Sc$_5$InN$_6$ (scandium indium nitride) (space group C2/m, monoclinic), +1% biaxial strain in the (001) plane, other dimensions held by DFT-PBE (remark: doubtful) → energy difference ΔE with respect to the unstrained lattice 3.087 meV per atom
Y$_2$Sc$_3$InSb$_6$ (yttrium scandium indium antimonide) (space group Cm, monoclinic) by DFT-r2SCAN (remark: doubtful: it includes the strain energy of another functional's geometry) → formation energy -1.0 eV per atom
TaNbW$_2$S$_8$ (tantalum niobium tungsten sulfide) (space group P1, triclinic), -2% biaxial strain in the (100) plane by PBE+D3(BJ) (remark: doubtful: it relaxed to a cell whose proportions differ from the given one's by over 8%) → DOS within ~0.4 eV of E$_F$ 0.427 states/eV per atom, energy difference ΔE with respect to the unstrained lattice 12.53 meV per atom, average in-plane stress (σ$_{xx}$ + σ$_{yy}$)/2 (tensile > 0) -5.596 GPa
WMoS2Se2 (space group P3m1), +4.5% biaxial strain in the (0001) plane by PBE0@PBE → calculated minimum direct band gap 2.305 eV; vs experimental value: WMoS2Se2 (alloy, P63/mmc): optical gap = 1.74 eV (nanostructure, UV-Vis absorbance)
Rb2KVF6 (space group Fm-3m), -2.4% uniaxial strain along [111] by DFT-PBE → magnetization M 0.2 μ_B/atom
LuTaO$_4$ (lutetium tantalum oxide) (space group P$\bar{4}$m2, tetragonal), at 12 GPa by DFT-PBE → calculated minimum direct band gap 2.754 eV
WRu$_2$ intermetallic (space group P$\bar{3}$m1, trigonal) by DFT-PBE → cell volume per atom 15 Å³/atom
K4Na4SiGe3As8 (space group C2), -1.2% biaxial strain in the (001) plane by PBEsol+D3 (remark: doubtful) → electron effective mass 0.97 m₀
Cd$_3$STe$_2$ (space group Cm, monoclinic), +2.4% biaxial strain in the (001) plane, other dimensions held by HSE06@PBE → calculated minimum direct band gap 0.824 eV
Co$_2$P (cobalt phosphide) (space group Fm$\bar{3}$m, cubic) by DFT-PBEsol (remark: doubtful) → formation energy -0.7 eV per atom; vs experimental value: Co2P (Pnma): formation enthalpy = -45 kcal/mol (298 K)
Cd$_2$Zn$_2$S$_3$Se (space group P3m1, trigonal) by DFT-PBE (remark: without LO-TO splitting) → highest-frequency Γ mode without LO–TO splitting 311 cm-1
Pb$_2$HfZrO$_6$ (lead hafnium zirconium oxide) (space group I4/m, tetragonal), on the lattice of Pb2HfTiO6 by DFT-PBEsol → average nearest-neighbor distance 2.127 Å, ⟨d⟩ from the Zr site to its 6 NNs 2.046 Å
Sn3SSe5 (space group P3m1) by GW (G0W0@PBE) → calculated minimum direct band gap 1.280 eV; vs experimental value: Sn3SSe5 (alloy, P-3m1): optical gap = 1.41 eV (300 K, piezoreflectance)
ordered Ge$_{0.5}$Si$_{0.5}$O$_2$ (space group P2$_1$, monoclinic), -3.6% biaxial strain in the (100) plane by DFT-PBE → cell volume per atom 14 Å³/atom
SnGeSi2O8 (space group I-4m2) by DFT-PBE → cell volume per atom 10 Å³/atom
KCrAs$_2$S$_7$ (space group C2, monoclinic), +0.8% biaxial strain in the (001) plane by DFT-PBEsol → cell volume per atom 25 Å³/atom
PdNiCu$_2$Sn$_4$ intermetallic (space group P$\bar{3}$m1, trigonal) by DFT-PBEsol → formation energy -0.3 eV per atom
Pb$_2$CGe (space group Pmn2$_1$, orthorhombic) by PET-OMAD-S (machine-learned potential) → formation energy 1.0 eV per atom
ScAlB$_2$N$_4$ (space group P1, triclinic), P1 order with 67% unlike pairs by DFT-PBEsol (remark: doubtful: the cells may differ in a second way, such as a distortion that only some of them made, so their differences needn't come from the stated change) → energy relative to the Pm ordering -218.3 meV per atom
TaSiC$_2$ (space group P3m1, trigonal), -2.4% uniaxial strain along [0001] by DFT-PBEsol → average transverse strain 0.700 %
ordered CdSe$_{0.5}$Te$_{0.5}$ (space group P$\bar{4}$m2, tetragonal), +1% biaxial strain in the (001) plane by DFT-PBEsol → calculated energy gap 0.4 eV
MgMn2Te3 (space group P-3m1) by RPBE → largest on-site spin moment 4.199 μB
ordered Mg$_{0.2}$Cd$_{0.8}$Te (space group I$\bar{4}$m2, tetragonal) by PET-OMat-S (machine-learned potential) → G$_H$ 12.80 GPa, VRH Young's modulus 34.17 GPa, C11 55.22 GPa, C12 19.01 GPa, C13 29.23 GPa, C33 44.22 GPa
B$_3$Sb$_2$As (space group Imm2, orthorhombic) by rev-vdW-DF2 → cell volume per atom 17 Å³/atom